{"formula": "HfSe2", "sg": "P6_3/mmc", "xc": "PBE+D3(BJ)", "volume [Å^3/atom]": 24}
{"formula": "AlWMo", "sg": "Imm2", "case": "at 16 GPa", "xc": "PBE", "volume [Å^3/atom]": 15}
{"formula": "ZnTe", "case": "+0.5% biaxial strain in the (110) plane", "xc": "bond-order (force field)", "volume [Å^3/atom]": 28, "experiment": "unstrained ZnTe (F-43m): volume = 28.08 Å³/atom (diffraction)"}
{"formula": "Co", "sg": "Fm-3m", "xc": "PBE", "volume [Å^3/atom]": 11, "experiment": "volume = 11.13 Å³/atom (diffraction)"}
{"formula": "PbCdSSe", "sg": "R3m", "case": "+1% uniaxial strain along [0001]", "xc": "PBEsol", "volume [Å^3/atom]": 24}
{"formula": "TaW2", "sg": "Fmmm", "xc": "rev-vdW-DF2", "volume [Å^3/atom]": 16}
{"formula": "YAlO3", "sg": "I4/mcm", "case": "at 2 GPa", "xc": "PET-OMat-S (machine-learned potential)", "volume [Å^3/atom]": 10, "experiment": "YAlO3 (P63/mmc) at ambient pressure: volume = 12.34 Å³/atom (diffraction)"}
{"formula": "BaSrZr2O6", "sg": "Pmm2", "case": "-1.2% uniaxial strain along [001]", "xc": "LDA", "volume [Å^3/atom]": 14}
{"formula": "TlPbI3", "sg": "Cmcm", "xc": "r2SCAN", "volume [Å^3/atom]": 42, "experiment": "volume = 40.81 Å³/atom (diffraction)"}
{"formula": "Zr2OsCu", "sg": "P4/mmm", "case": "+1.6% uniaxial strain along [110]", "xc": "PBE", "volume [Å^3/atom]": 18}
{"formula": "LiMnC2O6", "sg": "R-3", "xc": "PBE+U", "volume [Å^3/atom]": 10}
{"formula": "HfW2TiO8", "sg": "Cmmm", "case": "+0.5% uniaxial strain along [001]", "xc": "PBE", "volume [Å^3/atom]": 12}
{"formula": "V2O5", "sg": "C2/m", "xc": "PBE+D3(BJ)", "volume [Å^3/atom]": 12, "experiment": "volume = 12.42 Å³/atom (diffraction)"}
{"formula": "ZnCl2", "sg": "Pnnm", "xc": "PET-OMAD-S (machine-learned potential)", "volume [Å^3/atom]": 20, "experiment": "ZnCl2 (P21/c): volume = 25.10 Å³/atom (diffraction)"}
{"formula": "W3MoGeSi7", "sg": "Cm", "case": "-1.2% biaxial strain in the (001) plane", "xc": "PBEsol", "volume [Å^3/atom]": 13}
{"formula": "delta-AuSn", "sg": "P6_3/mmc", "xc": "LAK", "volume [Å^3/atom]": 25, "experiment": "volume = 22.35 Å³/atom (diffraction)"}